Calculated properties

| compound | symmetry | system | theory | remark | result | observed |
|---|---|---|---|---|---|---|
| BaSrCdAs2 | Cmc21 | (110) surface, 8.7 Å film | DFT-r2SCAN | - | surface energy σ 0.85 J/m^2 | - |
| (101) In₅TiSc₄ surface | #123 | film thickness 9.3 Å | SOGGA | - | near-Fermi-level density of states (DOS, window half-width ≈ 0.2 eV) 0.943 states/eV per atom; spin polarisation of the electronic states near the Fermi level 12.59 %; highest spin magnetic moment among all atomic sites 0.388 μB | - |
| Mg₅SSe₄ | #82 | - | DFT-r2SCAN | - | modulus of rigidity (Hill average) 18.25 GPa; Young's modulus (Voigt–Reuss–Hill average) 48.98 GPa; elastic stiffness c11 71.36 GPa; elastic stiffness c12 38.87 GPa; elastic stiffness c13 44.99 GPa; elastic stiffness c33 65.19 GPa | - |
| Cr3Si-type AlMo₃ | - | - | MS-PBEl | - | near-Fermi-level density of states (DOS, window half-width ≈ 0.4 eV) 0.437 states/eV per atom | - |
| Ti3Ir2Sn3 | P-62m | W substituting for Ti, 1 in 9 | PET-OMAD-S (machine-learned potential) | - | energy of substitution 2.12 eV | - |
| (100) MoYN₃ surface | #40 | film thickness 11.2 Å | DFT-HSE06 | - | computed smallest direct gap 2.670 eV | - |
| (112̄0) Zn₄HgS₃Te₂ surface | #160 | film thickness 6.1 Å | DFT-PBEsol | - | VBM depth below vacuum 5.63 eV | - |
| HfMgAs₂ | #166 | - | DFT-r2SCAN | - | atomic volume 20.5 Å3/atom | - |
| Fe3Co2 | P4/mmm | (110) surface, 5.9 Å film | DFT-PBEsol | - | surface energy σ 2.75 J/m^2 | - |
| Sc₄SbAs₃O₁₂ | #160 | - | DFT-PBEsol | - | conduction-band effective mass 0.93 m₀ | - |
| Pd₄Nb₅As₄ | - | (110)-cut slab, around 7 angstroms thick, outermost palladium swapped out for platinum | DFT-HSE06 | - | computed band-gap energy 0.00 eV | - |
| (110) ZnNiCoGe surface | #216 | film thickness 4.0 Å | BEEF-vdW | - | net magnetic moment μ 0.18 μ_B/atom | - |
| In₂Ni | #225 | - | PBEsol+DMFT | - | computed band-gap energy 0.00 eV | - |
| (010) Al₄CuNi₂ surface | #38 | film thickness 5.5 Å | DFT-HSE06 | - | computed band-gap energy 0.00 eV | - |
| TiTa2Ru4Al | P4/mmm | (110) surface, 8.7 Å film | r2SCAN+SOC | - | near-Fermi-level density of states (DOS, window half-width ≈ 0.2 eV) 0.507 states/eV per atom | - |
| A15 PdV₃ | - | - | DFT-PBEsol | - | near-Fermi-level density of states (DOS, window half-width ≈ 0.4 eV) 1.331 states/eV per atom | - |
| Al₅InSb₆ | #6 | Ti_Al center (site 3 of 5), 1 of 10 replaced | DFT (LDA) | - | computed energy gap between occupied and unoccupied states 0.000 eV | - |
| ScRhAu2 | I4/mmm | Zr substituting for Sc, 1 in 9 | DFT-r2SCAN | - | a 3.916 Å; unit cell dimension c 8.692 Å; average distance from the dopant site to its 12 nearest neighbors 2.872 Å; ΔV/V (per-atom volumes) 0.138 % | - |
| PdCoO₃ | #148 | Oᵢ (q = 0) center, 40-atom simulation cell | DFT (LDA) | - | near-Fermi-level density of states (DOS, window half-width ≈ 0.4 eV) 0.658 states/eV per atom | - |
| (101̄0) InAuY surface | #189 | film thickness 6.6 Å | r2SCAN+SOC | doubtful: it includes the strain energy of another functional's geometry | surface energy σ 1.38 J/m^2 | - |
| (101̄0) CoRu₅ surface | #155 | film thickness 5.3 Å | DFT-r2SCAN | doubtful | nearest-neighbor distance averaged over all atoms 2.527 Å; extent of the slab's atomic coordinates along the surface normal 3.889 Å; shortest nearest-neighbor distance 2.486 Å | - |
| W2Ru5Co | Amm2 | - | DFT-r2SCAN | - | near-Fermi-level density of states (DOS, window half-width ≈ 0.4 eV) 0.880 states/eV per atom | - |
| (100) NbScSi surface | #129 | film thickness 7.7 Å | MVS | - | WF 3.82 eV | - |
| SnCsF₂Br | #8 | Liᵢ (q = 0) center, 35-atom simulation cell | DFT-PBEsol | - | computed max. energy gap near E_F 1.967 eV; computed energy gap between occupied and unoccupied states 0.624 eV | - |
| SnMnY₂O₆ | #146 | Pb_Y center (site 2 of 2), 1 of 8 replaced | SOGGA | - | total magnetic moment per cell 19 μB; highest spin magnetic moment among all atomic sites 4.336 μB | - |
| Al₃GaN₄ | #9 | - | DFT-PBEsol | - | computed max. energy gap near E_F 3.184 eV; computed energy gap between occupied and unoccupied states 3.184 eV | Al0.75Ga0.25N (alloy, wurtzite, P63mc): band gap = 5.25 eV (film, 300 K, deep-UV photoluminescence) |
| 2H-BaNiO3 | P63/mmc | Ca substituting for Ba, 1 in 6 | r2SCANh | - | computed max. energy gap near E_F 2.853 eV; computed energy gap between occupied and unoccupied states 2.853 eV | - |
| Cd₃Mg₃Se₂Te₄ | #156 | substitutional vanadium on the Cd site (site 1 of 3), 1 of 9 replaced | MS0 | doubtful: it includes the strain energy of another functional's geometry | energy of substitution 0.26 eV | - |
| Al₅GaN₅P | #8 | V_N (q = 0) center (site 5 of 5), relative to the pure elements, supercell of 36 atoms | DFT-r2SCAN | - | formation energy E_f 5.43 eV | - |
| Si3CSn2 | Cm | (010) surface, 7.7 Å film | DFT (LDA) | - | computed band-gap energy 0.00 eV | - |
| ThSi2-type YSi₂ | #141 | Ag_Si center, with 5% silver | DFT-PBEsol | - | near-Fermi-level density of states (DOS, window half-width ≈ 0.4 eV) 0.404 states/eV per atom | - |
| PtBa | #194 | - | MACE-MPA-0 (machine-learned potential) | - | formation energy from the elements -0.75 eV per atom | - |